[HSE06+BSE] KCsH2I4 [I422], at 1 GPa: binding energy of the lowest direct exciton = 0.685 eV, energy of the lowest bright exciton = 4.029 eV, refractive index at 589 nm with excitons = 2.168
[r²SCAN] Hg5CdSe2Te4 [Cm], at 2 GPa: lattice constant a = 14.89 Å, lattice constant b = 4.502 Å, lattice constant c = 12.65 Å, density = 7.715 g/cm³, mean distance to the nearest neighbour = 2.707 Å
[LDA] 2H-TaSe2 [P63/mmc]: volume = 20.8 Å³ per atom [expt.: volume 21.58 Å³/atom (diffraction)]
[vdW-DF2] PtBa3N [Pm-3m]: volume = 33.8 Å³ per atom
[HSE06] SnPtSeS2 [C2/m], -1.5% biaxial strain in the (010) plane: calculated band gap = 2.02 eV
[r²SCAN+rVV10] AlB2-type MgB2 [P6/mmm], +1.5% shear strain between [1-100] and [11-20]: density of states within about 0.2 eV of the Fermi level = 0.219 states/eV per atom, mean Fermi velocity = 8.718 10⁵ m/s, energy relative to the unstrained cell = 1.272 meV/atom, shear stress = 2.899 GPa
[PBEsol] Nb7Ta2 [C2/m], +1% biaxial strain in the (100) plane: lowest optical phonon at the zone centre (negative if imaginary) = 72.06 cm⁻¹
[r²SCAN] Ga2AlBP4 [P3m1], +3% biaxial strain in the (10-10) plane, other dimensions held: lowest optical phonon at the zone centre (negative if imaginary) = 77.14 cm⁻¹
[r²SCAN] MoPt3Cu2 [P4/mmm]: density of states within about 0.2 eV of the Fermi level = 0.559 states/eV per atom, Drude plasma energy (mean over directions) = 5.627 eV, Drude plasma energy (in the basal plane) = 6.091 eV, Drude plasma energy (along c) = 4.559 eV, resistivity times mean free path, ρλ (mean over directions) = 8.997 10⁻¹⁶ Ω m², resistivity times mean free path, ρλ (in the basal plane) = 7.546 10⁻¹⁶ Ω m²
[r²SCAN] HfZnMgO4 [Cm]: static dielectric constant = 16.0
[vdW-DF3-opt1] SnPb2Cl6 [R-3m]: lowest optical phonon at the zone centre (negative if imaginary) = 20.03 cm⁻¹
[r²SCAN] trigonal NbLiO3, +0.5% biaxial strain in the (0001) plane: volume = 10.7 Å³ per atom [expt.: unstrained NbLiO3 (R3c): volume 10.62 Å³/atom (diffraction)]